Computed values

We ran DFT (r2SCAN) on CaZn in P4/mmm (on the lattice of EuZn) and found that its D(E) averaged from about 0.4 eV below to about 0.4 eV above E_F is 0.654 states/eV per atom and its maximum zone-centre vibrational frequency of the computational cell is 166.8 cm⁻¹.
We ran DFT (PBEsol) on SrAuSi3 in Fmm2, orthorhombic and found that its D(E) averaged from about 0.4 eV below to about 0.4 eV above E_F is 0.255 states/eV per atom.
We ran hybrid DFT (HSE06) on La2Rh4Zn5In in Cmmm, orthorhombic and found that its D(E) averaged from about 0.4 eV below to about 0.4 eV above E_F is 0.402 states/eV per atom.
When SrPdSb in Cmcm, orthorhombic is calculated with AM05 (remark: doubtful), the D(E) averaged from about 0.4 eV below to about 0.4 eV above E_F is 0.668 states/eV per atom.
When Sn5GeSiC3 in Cm, monoclinic is calculated with hybrid DFT (HSE06), the D(E) averaged from about 0.4 eV below to about 0.4 eV above E_F is 0.059 states/eV per atom and the mixing energy relative to Sn5GeSi4 and Sn5GeC4 in the Imm2 structure is 91.25 meV per atom.
We ran DFT (PBEsol) on In3Al3AsN4Sb in Cm, monoclinic (remark: doubtful) and found that its D(E) averaged from about 0.4 eV below to about 0.4 eV above E_F is 0.210 states/eV per atom.
When Ca5NbO6 in C2/m is calculated with vdW-DF-cx (remark: doubtful: a missing or small moment may come from starting with too little spin, or none), the D(E) averaged from about 0.4 eV below to about 0.4 eV above E_F is 0.497 states/eV per atom.
We ran r2SCAN+rVV10 on Co4Ni in I4/m and found that its D(E) averaged from about 0.4 eV below to about 0.4 eV above E_F is 0.891 states/eV per atom, its spin polarization P close to the Fermi level is -71.28 % and its largest local magnetic moment (spin contribution) is 1.943 Bohr magnetons.
When TiSi4TaC6 in P3m1 (+2.4% biaxial strain in the (10-10) plane) is calculated with hybrid DFT (HSE06) (remark: doubtful: the average over energy may be far from the value at the Fermi level itself, and can even change the other way), the D(E) averaged from about 0.4 eV below to about 0.4 eV above E_F is 0.149 states/eV per atom.
We ran DFT (r2SCAN) on Sc4TiVPt6 in C2/m, monoclinic and found that its D(E) averaged from about 0.4 eV below to about 0.4 eV above E_F is 0.648 states/eV per atom, its spin polarization P close to the Fermi level is 6.89 % and its largest local magnetic moment (spin contribution) is 2.612 Bohr magnetons.
We ran DFT (r2SCAN) on Mn3B4 in Immm, orthorhombic and found that its D(E) averaged from about 0.4 eV below to about 0.4 eV above E_F is 0.302 states/eV per atom, its spin polarization P close to the Fermi level is 3.10 %, its maximum zone-centre vibrational frequency of the computational cell is 882.0 cm⁻¹ and its largest local magnetic moment (spin contribution) is 2.526 Bohr magnetons. Experiment gives it an ordered moment of 0.44 μB (powder, for Mn, Mn at 4(g) site, neutron diffraction).
We ran DFT (PBEsol) on Sc3Ir3Rh3AlGa2 in Imm2, orthorhombic and found that its D(E) averaged from about 0.4 eV below to about 0.4 eV above E_F is 0.237 states/eV per atom, its Hill shear modulus is 96.19 GPa, its aggregate Young's modulus Y (VRH) is 248.3 GPa, its maximum zone-centre vibrational frequency of the computational cell is 340.8 cm⁻¹, its mixing energy relative to ScIrRhGa and ScIrRhAl in the F-43m structure is -0.992 meV per atom and its polycrystalline Poisson's ratio ν (Hill average) is 0.291.
When NiCu in C2/m, monoclinic is calculated with hybrid DFT (HSE06), the D(E) averaged from about 0.4 eV below to about 0.4 eV above E_F is 0.514 states/eV per atom.
We ran DFT (PBEsol) on MgGa5O8 in F-43m, cubic and found that its D(E) averaged from about 0.4 eV below to about 0.4 eV above E_F is 0.082 states/eV per atom, its Hill shear modulus is 65.04 GPa, its aggregate Young's modulus Y (VRH) is 173.4 GPa, its C11 is 235.6 GPa, its C12 is 142.5 GPa and its C44 is 81.38 GPa.
When CaLa2Pd3 in P4/mmm, tetragonal is calculated with DFT (r2SCAN), the D(E) averaged from about 0.4 eV below to about 0.4 eV above E_F is 0.568 states/eV per atom.
When θ-MnN in I4/mmm, tetragonal (biaxial ε_∥ = +1.6%, (001) plane) is calculated with hybrid DFT (HSE06), the D(E) averaged from about 0.4 eV below to about 0.4 eV above E_F is 0.210 states/eV per atom, the maximum zone-centre vibrational frequency of the computational cell is 574.0 cm⁻¹, the largest local magnetic moment (spin contribution) is 3.749 Bohr magnetons, the strain energy E_s is 7.173 meV per atom and the half-trace of the in-plane stress tensor (compression negative) is 6.980 GPa. Experimentally, unstrained MnN (theta-MnN, tetragonally distorted NaCl type, I4/mmm) has an ordered moment of 3.3 μB (for Mn, 300 K, neutron powder diffraction).